Computed values

(110)-oriented Ba2BiIn surface (#38), 3.6 Å thick / DFT-PBE / mean distance to the closest neighbouring atom: 3.293 Å / vertical distance between the film's topmost and bottommost nuclei: 2.244 Å / shortest interatomic distance: 2.990 Å
ordered TiPtSi0.5Ge0.5 (#115) / DFT-r2SCAN / calculated band gap: 1.07 eV
Y3Sc5N8 (Cmm2), C substituting for N (site 4 of 4), 12.5% C / DFT (LDA) / lattice parameter a: 6.495 Å / lattice constant b: 9.258 Å / cell parameter along the c axis: 6.526 Å / mean distance between the dopant and its 6 nearest neighbours: 2.341 Å / lattice volume change on a per-atom basis: 1.407 %
AgInSe2 (#129) / PET-OMat-S (machine-learned potential) / V/N: 23.3 Å^3/atom; vs expt.: AgInSe2 (I-42d): volume = 27.00 Å³/atom (diffraction)
Hf2Si (I4/mcm), (101) surface, 6.0 Å film / DFT (LDA) / density of electronic states g(E) within roughly 0.2 eV on either side of the Fermi level: 0.949 states/eV per atom
InGaS2 (P-3m1), sheet, 3 layers / PBE+D3(BJ) / mean distance to the closest neighbouring atom: 2.446 Å / geometric thickness (center to center of the outermost atoms): 20.78 Å / mean layer spacing: 7.974 Å
wurtzite InN (P63mc), neutral In interstitial, 36-atom cell, In-rich / DFT-PBE (remark: doubtful: it includes the strain energy of another functional's geometry) / E_form: 6.48 eV
(010)-oriented HfPtSi2 surface (#26), 13.6 Å thick / DFT-PBE / density of electronic states g(E) within roughly 0.2 eV on either side of the Fermi level: 0.560 states/eV per atom
Se4SnTi (#156), Sb substituting for Se (site 3 of 4), 1 out of 16 / optB88-vdW (remark: doubtful) / substitution energy: 1.73 eV
ordered Cd0.5Hg0.25Zn0.25S (#156), As substituting for S (next to 3 Cd and 1 Hg), As doping level: 6.25% / DFT-HSE06 (remark: doubtful) / calculated maximum bandgap in the neighbourhood of the Fermi energy: 1.189 eV / net spin magnetization integrated over the cell: 0.000 μ_B / largest local spin magnetic moment μ_spin: 0.000 μ_B
IrO2 (#136) / DFT-PBE (remark: doubtful: it includes the strain energy of another functional's geometry) / formation energy: -0.78 eV/atom; vs expt.: formation enthalpy = -241.5 kJ/mol (298 K)
ordered WGe0.25Si1.75 (#38), neutral W monovacancy (next to 3 Ge and 7 Si), 36-atom simulation cell, with respect to the elemental phases / DFT-PBEsol / E_form: 2.62 eV
(10-10)-oriented ordered Cd0.5Mg0.5O surface (#166), 5.4 Å thick / DFT-PBE / surface energy per unit area: 1.34 J/m²
Mg2Cd2S2TeSe (Cmm2) / DFT-PBEsol / CBM effective mass: 0.16 m0
(11-20)-oriented MoNaO2 surface (#166), 4.2 Å thick / DFT-r2SCAN / density of electronic states g(E) within roughly 0.2 eV on either side of the Fermi level: 0.515 states/eV per atom
Ga2AlP2Sb (Imm2), neutral Ga vacancy (next to 4 P), under -2.25% of biaxial strain in the (001) plane ({001} on the underlying tetragonal axes), 30-atom cell / DFT-PBEsol / mean outward displacement of first-shell atoms from the defect site: -0.228 Å / maximum change in position of a host atom: 0.237 Å
(11-20)-oriented CGe5Si2 surface (#156), 9.4 Å thick / DFT-PBE (remark: doubtful: it includes the strain energy of another functional's geometry) / surface energy per unit area: 0.18 J/m²
ZrSeTe (P3m1), sheet, 3 layers / PBE+D3(BJ) / cleaving energy: 0.51 J/m²
ordered Ta0.5Nb0.5P (#25) / DFT-PBEsol (remark: doubtful) / density of electronic states g(E) within roughly 0.2 eV on either side of the Fermi level: 0.110 states/eV per atom
LiZn, (001)-oriented film, approximately 7 Å thick / DFT-PBE / calculated band gap: 0.00 eV
(110)-oriented CsPt3RbS4 surface (#42), 5.5 Å thick / DFT-PBE / calculated band gap: 0.27 eV
HfO4Si (#216), Bi substituting for Hf, 1 out of 4 / DFT-PBEsol (remark: doubtful) / substitution energy: 8.65 eV
Sr2ZrTiO6 (I4/m) / PET-OMat-S (machine-learned potential) / V/N: 13.2 Å^3/atom
InN3Sc2 (#139) / PET-OMAD-S (machine-learned potential) / V/N: 11.6 Å^3/atom
ordered Ni2Ge0.25Si0.75 (#6) / DFT-PBEsol / density of electronic states g(E) within roughly 0.4 eV on either side of the Fermi level: 0.436 states/eV per atom
(100)-oriented CMoTi surface (#119), 8.5 Å thick / DFT-PBE / E_vac − EF: 3.99 eV
WGeSi (I4mm), (100) surface, 8.1 Å film / DFT-PBE / E_vac − EF: 4.77 eV
CHfSiTi (#6), Ga substituting for Si (6-fold site), 1 out of 8 / DFT-PBEsol / lattice parameter a: 4.803 Å / lattice constant b: 3.183 Å / cell parameter along the c axis: 7.388 Å / mean distance between the dopant and its 6 nearest neighbours: 2.604 Å / lattice volume change on a per-atom basis: 0.408 %
TiNbSi4 (Amm2), neutral Nb-on-Si antisite (site 4 of 4), 30-atom cell, from the pure elements / AM05 (remark: doubtful: it includes the strain energy of another functional's geometry) / E_form: 1.54 eV
(001)-oriented AgCu2Sn surface (#63), 8.8 Å thick / DFT-PBEsol / surface energy per unit area: 0.94 J/m²
(110)-oriented In2NP surface (#26), 13.3 Å thick / r2SCAN+D4 / conduction band minimum below the vacuum level: 4.65 eV
(010)-oriented ordered NbAs0.5P0.5 surface (#44), 8.6 Å thick / DFT-PBEsol / density of electronic states g(E) within roughly 0.2 eV on either side of the Fermi level: 0.747 states/eV per atom